formula, symmetry, system, functional, result, lab value
orthorhombic CrFeP2, Pmn2_1, -, DFT-r2SCAN, largest local moment 1.88 μ_B; μ_0M_s 0.75 T; unsigned degree of spin polarisation at EF 40 %; energy advantage of parallel spin alignment over the best alternative arrangement 12 meV per magnetic atom, -
Na8MnO, P-3m1, -, DFT-r2SCAN, largest local moment 3.98 μ_B; μ_0M_s 0.00 T; unsigned degree of spin polarisation at EF 0.0 %; energy advantage of parallel spin alignment over the best alternative arrangement -97 meV per magnetic atom, -
monoclinic Li2CO3 (dilithium carbonate), Cm, -, DFT-HSE06, V/N 9.4 Å³/atom, Li2CO3 (C2/c): volume = 9.74 Å³/atom (diffraction)
V2O3, P21/m, "gap: HSE06, wavelength: 589, thickness: 500", "an independent-particle absorption spectrum (r²SCAN+U, shifted to HSE06's gap)", calculated absorption onset relative to the band gap 0.51 eV; variation of the optical absorption onset with polarisation 0.51 eV; α at λ = 589 nm 3.00 per μm; theoretical maximum solar cell efficiency for a film 500 nm thick 13.6 %; optical constant n at 589 nm 2.56; 589 nm birefringence 1.065, -
tetragonal Sr3BN3, P4/mmm, -, DFT-r2SCAN, heat of formation -1.11 eV atom⁻¹, -
triclinic Li8Sb2O8(O2), P-1, -, DFT-HSE06, "calculated smallest direct band-gap energy Eg,dir 4.40 eV", -
ZnNi2Co2O8, Imm2, element: Li, r²SCAN+U, average Li binding energy at interstitial sites 4.50 eV atom⁻¹; average lithium insertion voltage 4.50 V; volumetric swelling on lithium uptake 2.3 %; energy of the Li-filled structure relative to competing phases 8 meV/atom; average Li intercalation voltage 4.50 V, -
rhombohedral LuHfFe3Co, R3m, -, DFT-r2SCAN, largest local moment 2.58 μ_B; μ_0M_s 0.92 T; unsigned degree of spin polarisation at EF 1 %; energy advantage of parallel spin alignment over the best alternative arrangement 157 meV per magnetic atom, -
tetragonal TiIF3, P4/nmm, -, DFT-HSE06, calculated electronic band gap 0.91 eV, -
monoclinic NaFe2O4, P2/m, -, DFT-r2SCAN, D_calc 4.10 g cm⁻³; E_compound − E_competing phases 50 meV/atom; cohesive energy Ec 4.71 eV atom⁻¹, -
cubic Sm3Pd3Bi4, I-43d, compare: mixture, RPBE against the same mixture, RPBE energy relative to the mixture of competing phases 84 meV/atom, -
monoclinic HfTiN2Cl2, P2/c, -, DD-r²SCANH with spin-orbit coupling, offset of the lowest direct gap above the band gap computed with DD-r²SCANH 0.00 eV, -